{"formula": "MgZnO2", "sg": "P3m1", "case": "P3m1 order with 50% unlike pairs", "observed": "Mg0.5Zn0.5O (alloy): band gap = 4.5 eV (film, metastable solid solution)", "xc": "GGA-PBE", "calculated energy band gap [eV]": 1.73}
{"formula": "ordered Ba0.5Sr0.25Ca0.25TiO3", "sg": "I4/mmm, #139", "xc": "PBE0", "calculated energy band gap [eV]": 4.12}
{"formula": "beta-SiC", "case": "-3% axial strain in the [110] direction", "observed": "unstrained SiC (3C, F-43m): band gap = 2.2 eV (bulk)", "xc": "DFT-LDA", "calculated energy band gap [eV]": 1.00}
{"formula": "monoclinic ZrO2", "sg": "P2_1/c, #14", "case": "+3% biaxial strain in (001), no Poisson relaxation", "observed": "unstrained ZrO2 (P21/c): band gap = 5.5 eV", "xc": "BLYP", "calculated energy band gap [eV]": 3.63}
{"formula": "Ge3Si3N8", "sg": "R3", "xc": "HSE06@PBE", "calculated energy band gap [eV]": 4.33}
{"formula": "WSTe", "case": "ultrathin sheet", "xc": "PBE0@PBE", "calculated energy band gap [eV]": 2.41}
{"formula": "trigonal Se", "sg": "P3_121, #152", "case": "+1% axial strain in the [11-20] direction", "observed": "unstrained Se (hexagonal, P3121): band gap = 1.79 eV (polycrystal, 298 K, indirect, from fit to absorption edge, photovoltaic absorption edge)", "xc": "PBE+D3+SOC", "remark": "doubtful: it relaxed to a cell whose proportions differ from the given one's by over 8%", "calculated energy band gap [eV]": 0.27}
{"formula": "ordered Hf0.5Ti1.5N", "sg": "Amm2, #38", "case": "+1% axial strain in the [010] direction", "xc": "GGA-PBEsol", "calculated energy band gap [eV]": 0.00}
{"formula": "tetragonal CaTiO3", "sg": "I4/mcm", "observed": "CaTiO3 (perovskite, Pnma): band gap = 3.5 eV (approximate)", "xc": "GGA-PBEsol", "calculated energy band gap [eV]": 2.41}
{"formula": "TiTa", "sg": "Cmmm, #65", "case": "biaxially strained by +1% in the (001) plane", "xc": "GGA-PBE", "calculated energy band gap [eV]": 0.00}
{"formula": "ordered W0.5Mo0.5S1.25Se0.75", "sg": "Pm, #6", "case": "+2.4% axial strain in the [100] direction", "xc": "HSE06@PBE", "calculated energy band gap [eV]": 1.23}
{"formula": "K2ClBr", "sg": "C2/m", "xc": "HSE06 hybrid DFT", "calculated energy band gap [eV]": 5.84}